Simulation summary

NbO(CO3) [P42/mnm] was studied in r2SCAN+rVV10, where its computed E_g equals 0.59 eV.

Mn3Fe3Si2P [P-62m] was studied in r2SCAN, where its highest magnetic moment on any atom equals 3.13 μ_B, its magnetization equals 1.54 T, its absolute spin polarisation at the Fermi level equals 54 % and its energy advantage of parallel spin alignment over the best alternative arrangement equals 106 meV per magnetic atom.

Within r2SCAN+rVV10, RuNF2 [P21/c] is found to have a magnetic moment of 0.00 μB/atom.

TiRu3O6 [R3] (compare: mixture) was studied in LDA against the same mixture relaxed again, where its LDA energy relative to the mixture of competing phases equals 189 meV per atom.

The (102) surface of WGe2 [Pnma] was studied in r2SCAN, where its γ_surf equals 1.73 J/m².

Within r2SCAN, ZrCrAs [Pnma] is found to have a cell volume per atom of 16.9 Å³/atom.

InAlN2 [Pmc21] was studied in r2SCAN, where its magnetic moment equals 0.00 μB/atom.

Experiment gives CaFeO2 (P4/mmm) a volume of 12.69 Å³/atom (diffraction). CaFeO2 [P21/m] was studied in r2SCAN+U, where its cell volume per atom equals 12.0 Å³/atom.

perovskite LaVO3 [Pnma] was studied in r2SCAN, where its formation energy equals -3.29 eV atom⁻¹.

Ti2Ni4P3 [Pm] was studied in r2SCAN+rVV10, where its cell volume per atom equals 11.9 Å³/atom.

La2VO5 [Pnma] was studied in r2SCAN+U, where its cell volume per atom equals 15.4 Å³/atom.

Mn2NiSi3 [P212121] was studied in r2SCAN, where its formation energy equals -0.36 eV atom⁻¹.

Na7VO6 [P213] was studied in r2SCAN, where its shear modulus equals 23 GPa and its Young's modulus (Y) equals 60 GPa.

Within r2SCAN, Ta3Nb2Ir15 [R-3m] is found to have a bulk modulus of 345 GPa.

Sr3SnOSe4 [Pca21] (compare: mixture) was studied in BEEF-vdW, where its DFT formation energy E_form (BEEF-vdW) equals -1.756 eV atom⁻¹, its Bayesian error estimate for the energy of formation (BEEF-vdW) equals 0.153 eV atom⁻¹, its spread in the energy relative to the mixture of competing phases equals 26 meV per atom and its ensemble fraction with E < E(competing-phase mixture) equals 56 %.

Within r2SCAN, K2MgSiO4 [C2221] is found to have a magnetic moment of 0.00 μB/atom.

Within r2SCAN, Sr2Cu2IrO5 [C2/c] (remark: the magnetic order is undecided) is found to have a magnetic moment of 0.10 μB/atom.

Within r2SCAN+rVV10, Bi2TeSe6 [P-1] is found to have a cell volume per atom of 29.4 Å³/atom.

Within r2SCAN, Sr3IrO5 [Pnnm] is found to have a computed E_g of 0.33 eV.

LaBiZnO4 [P21/c] was studied in r2SCAN+rVV10, where its computed minimum direct band gap equals 3.27 eV.

A (1 1 2) slab of Y2CrNiSi4 [Pmmn] was studied in r2SCAN, where its γ_surf equals 1.46 J/m².

BaIn2ZrSe6 [C2] was studied in r2SCAN, where its density equals 5.03 g/cc, its formation energy with respect to competing phases equals 28 meV per atom and its cohesive energy of the solid equals 4.10 eV atom⁻¹.

Ga7Al4As11 [Imm2] was studied in r2SCAN, where its bulk modulus equals 74 GPa.

Within r2SCAN, Na3Mn2P3 [Cmcm] is found to have a density of 3.08 g/cc, a formation energy with respect to competing phases of 114 meV per atom and a cohesive energy of the solid of 3.03 eV atom⁻¹.

Within r2SCAN, a (10-14) slab of BaBe3O4 [P-62c] is found to have a γ_surf of 1.21 J/m².

Within r2SCAN, Zr7C2 [C2/m] is found to have a cell volume per atom of 19.6 Å³/atom.

BiFe2SbO6 [Cmc21] was studied in r2SCAN+U, where its formation energy equals -1.53 eV atom⁻¹.

A (10-10) slab of CdTe [R-3] was studied in r2SCAN+rVV10, where its γ_surf equals 0.22 J/m².

V2CuSn [C2/m] was studied in r2SCAN, where its highest magnetic moment on any atom equals 1.87 μ_B, its magnetization equals 0.00 T and its absolute spin polarisation at the Fermi level equals 0.00 %.

Within r2SCAN, CuW2O6 [Amm2] is found to have a magnetic moment of 0.00 μB/atom.

Within PBEsol, the (001) surface of TiMoMnRu3Ga2 [Cmme] is found to have a γ_surf of 2.64 J/m².

Within r2SCAN, MoSiC2 [R3m] is found to have a shear modulus of 166 GPa and a Young's modulus (Y) of 414 GPa.